Simulation summary

At the r2SCAN+rVV10 level, Gd3GaO (gadolinium gallium oxide) (Pm-3m) shows a formation energy of -1.52 eV/atom.
According to r2SCAN+rVV10, the (210) surface of KBaAsO4 (Pnma) has a surface energy of 0.65 J/m2.
Experimentally, Sr2MgSi2O7 (P-421m) has an optical gap of 7.29 eV (powder, 10 K, host exciton peak in synchrotron VUV excitation spectrum). At the HSE level, Sr-åkermanite (Sr2MgSi2O7) (P-421m) shows a calculated band gap of 6.32 eV.
At the r2SCAN+rVV10 level, Ba4SiAs4 (P-43n) shows a shear modulus of 22 GPa and a Young's modulus of 57 GPa.
At the RPBE level, the (001) surface of Sc3SbTe3 (P21/m) shows an adsorption energy of H by RPBE of 0.72 eV, an adsorption energy of OH by RPBE of -0.16 eV and an adsorption energy of H less that of OH by RPBE of 0.87 eV.
At the r²SCAN level, WSi15C16 (Cm) shows a bulk modulus of 223 GPa.
According to r²SCAN, Mn5Al2Ge (I4/mmm) has a largest atomic moment of 3.81 μB, a magnetisation of 0.00 T, a size of the spin polarisation at Fermi level of 0.00 % and a lead of parallel spins over the best other order of -83 meV per magnetic atom.
According to HSE, SmZn3P3 (samarium zinc phosphide) (P63/mmc) (remark: 4f levels left out) has a calculated least direct gap of 1.79 eV and a calculated band gap with spin-orbit coupling of 0.57 eV.
According to r²SCAN, the La-Ru-Sn compound La3Ru2Sn3 (C2/m) has a density of 7.76 g/cm³, an energy above competing phases of 21 meV/atom, a cohesive energy of 4.95 eV/atom and a states at Fermi level of 0.59 per eV per atom.
Measurements on K3Al2As3 (P21/m) find a volume of 27.73 Å³/atom (293 K, diffraction). According to r²SCAN, K3Al2As3 (P21/m) has a volume of 27.9 Å³/atom.
At the r²SCAN level, the (310) surface of cubic spinel zinc aluminum sulfide shows a surface energy of 0.70 J/m2.
According to HSE, In2TiO5 (Pnma) has a calculated band gap of 3.69 eV.
Experiment gives Rb2CO3 (P21/c) a density of 3.47 g/cm³. According to r²SCAN, β-Rb2CO3 (Pnma) has a density of 3.45 g/cm³, an energy above competing phases of -284 meV/atom and a cohesive energy of 4.82 eV/atom.
According to r2SCAN+rVV10, an interstitial S atom (S_i) in Cu3SbTe4 (I-42m) (remark: with the framework broken) has a binding energy of one added S atom of -1.08 eV.
According to r²SCAN, the Lu-Th-Ni compound LuThNi10 (Pmmm) has an elongation of the equilibrium shape of 1.05, a flatness of the equilibrium shape of 1, a mean surface energy of the equilibrium shape of 2.133 J/m², a formation energy of a 5 nm particle of -0.109 eV per atom and a sphericity of the equilibrium shape of 0.97.
Experiment gives VO2 (P21/c) a formation enthalpy of -342 kcal/mol for V2O4 (298 K). According to r²SCAN, vanadium(IV) oxide(M1) has a formation energy of -2.62 eV/atom.
According to r2SCAN+rVV10, CsGaS3 (cesium gallium sulfide) (P21/c) has a density of 3.51 g/cm³, an energy above competing phases of 13 meV/atom and a cohesive energy of 3.60 eV/atom.
According to learned potential, on a structure that it relaxed and DFT didn't, the (113) surface of Fe5Ni7 (P4/mmm) (slab: large) has an adsorption energy of O by a learned potential, on a structure that it relaxed and DFT didn't of -0.418 eV.
According to r2SCAN+rVV10, BeSnSb2 (beryllium tin antimonide) (I-42d) has a density of 5.54 g/cm³, an energy above competing phases of -18 meV/atom and a cohesive energy of 3.26 eV/atom.
At the r2SCAN+rVV10 level, RhPS (P213) shows a formation energy of -0.87 eV/atom.
According to the study of a defect (r2SCAN, against HSE06's band edges), an interstitial Zn atom (Zn_i) in SrCa2O3 (strontium calcium oxide) (P-3m1) has a defect's formation energy in mid-gap, under the growth that favours it of 2.85 eV and an interstitial's formation energy in mid-gap, from its element of 2.82 eV.
At the r2SCAN+U level, NiGeO3 (R-3) shows a volume of 9.6 Å³/atom.
According to r2SCAN+rVV10, PuNi2Si2 (plutonium nickel silicide) (I4/mmm) has a net magnetic moment of 0.00 μB/atom.
At the HSE level, sodium tetrafluoroantimonate(III) (P21/c) shows a calculated band gap of 5.57 eV.